inverse spinel Zn2SnO4 [Imma, no. 74] was studied in r2SCAN, where its ρ equals 6.42 g/cm³, its decomposition energy ΔEd (compound minus competing phases) equals 19 meV/atom and its cohesive energy equals 4.23 eV atom⁻¹. When Zn2SnO4 (spinel, Fd-3m) is measured, the density is 6.393 g/cm³ (X-ray density).
Within r2SCAN, Zn2SiSe4 [I-42m] is found to have a bulk modulus B of 43 GPa.
Within r2SCAN, Ho3ScO6 [R-3] (remark: 4f moments left out) is found to have a magnetization M of 0.0 μB per atom.
The (100) surface of TiP [Fm-3m] was studied in r2SCAN, where its γ_surf equals 0.7 J m-2.
Within r2SCAN+rVV10, ThSbSe [P4/nmm, no. 129] is found to have a magnetization M of 0.0 μB per atom.
RbHg2In4 [Cmmm, no. 65] was studied in r2SCAN+rVV10, where its ρ equals 7.97 g/cm³, its decomposition energy ΔEd (compound minus competing phases) equals 18 meV/atom, its cohesive energy equals 2.01 eV atom⁻¹ and its total DOS at the Fermi energy equals 0.34 per eV per atom.
Within r2SCAN+U, MgMnSnO4 [Imma] is found to have a cell volume per atom of 12 Å³/atom.
Within DD-RSH-CAM with spin-orbit coupling, ZnBe3Te4 [P-43m, no. 215] is found to have a calculated smallest vertical gap relative to the band gap Eg, both from DD-RSH-CAM of 0.00 eV.
Within r2SCAN, the Y2RuO6(001) surface [P2_1/c, no. 14] is found to have a γ_surf of 0.7 J m-2.
CaGeTe2 [R-3m] (temperature: 300) was studied in Boltzmann equation in r2SCAN+rVV10, where its average frequency-normalised phonon linewidth at 300 K (Boltzmann transport, r2SCAN) equals 10.87 %.
Ca3Cu8Sn4 [P63mc] was studied in r2SCAN, where its bulk modulus B equals 79 GPa.
Sr3ZnTa2O9 [P-3m1, no. 164] was studied in r2SCAN with the gap of HSE06, with independent particles, where its largest principal refractive index in the long-wavelength limit equals 2.00 and its Wemple–DiDomenico oscillator energy equals 9.7 eV.
Within HSE06, CuIn2PS2 [I-4m2] is found to have a calculated smallest direct gap of 1.01 eV.
Within HSE06, CsNdO2 [P63/mmc] (remark: 4f levels left out) is found to have a calculated smallest direct gap of 4.31 eV and a calculated band gap with SOC of 4.20 eV.
Within Boltzmann equation in r2SCAN, Ga2Si2O7 [P2_1/c, no. 14] is found to have a proportion of the phonon thermal conductivity due to interband tunnelling at 300 K in r2SCAN of 3.67 %, a κL anisotropy (max/min) at 300 K from the r²SCAN phonon BTE of 1.33, a lattice thermal conductivity along the least conductive direction at 300 K (BTE, r2SCAN) of 8.67 W/mK, a mean phonon Γ/ω (r2SCAN, 300 K) of 1.5 % and an orientation-averaged phonon thermal conductivity at 300 K from r²SCAN Boltzmann transport calculations of 10.22 W/mK.
CsAsTeO6 [P312, no. 149] was studied in r2SCAN, where its a-axis lattice thermal conductivity at 300 K (r2SCAN, phonon BTE) equals 8.64 W/mK, its κ_lat,b (300 K, BTE, r2SCAN) equals 8.64 W/mK, its lattice contribution to the c-axis thermal conductivity at 300 K from Boltzmann transport theory at the r2SCAN level equals 1.22 W/mK, its phonon MFP at 50% of cumulative κL at 300 K from the Boltzmann transport equation with r2SCAN equals 19.4 nm, its directionally averaged lattice thermal conductivity κl at 300 K for a monoisotopic composition (Peierls–Boltzmann equation, r2SCAN) equals 6.24 W/mK and its four-phonon scattering rate of heat-carrying phonons normalized to their total rate at 300 K (Boltzmann equation, r2SCAN functional) equals 9.1 %.
Al4B6O15 [R3] was studied in r2SCAN, where its cell volume per atom equals 10 Å³/atom.
LiLa2SbO6 [P21/c] was studied in HSE06, where its lattice thermal conductivity (LTC) along the highest-LTC direction, HSE06-BTE, 300 K equals 2.58 W/mK.
rhombohedral double perovskite La2NiMnO6 was studied in r2SCAN, where its bulk modulus B equals 183 GPa.
BiSb [R3m, no. 160] (temperature: 300) was studied in HSE06+D3, where its proportion of heat-carrying phonon scattering due to 4-phonon interactions at 300 K (Peierls-Boltzmann equation, HSE06 hybrid functional) equals 22.8 % and its Λ at κ_cum/κL = 0.5 (HSE06 phonon BTE, 300 K) equals 37.9 nm.
defect chalcopyrite CdGa2Se4 [I-4, no. 82] was studied in strained cells' stresses (r2SCAN+rVV10), where its P-wave modulus (AMSET input) equals 70 GPa.
Within HSE06, TiS2 [P-3m1, no. 164] is found to have a calculated energy gap of 0.7 eV. Experimentally, TiS2 (P-3m1) has a band gap of 0.3 eV (give or take 0.1, an indirect gap, at an unstated temperature, by angle-resolved photoemission, on a nearly stoichiometric sample).
Sc5Co2 [C2/c, no. 15] was studied in r2SCAN, where its ΔHf equals -0.1 eV atom⁻¹.
Within r2SCAN+rVV10, Bi4GaTe7 [P-3m1, no. 164] is found to have a ΔHf of -0.2 eV atom⁻¹.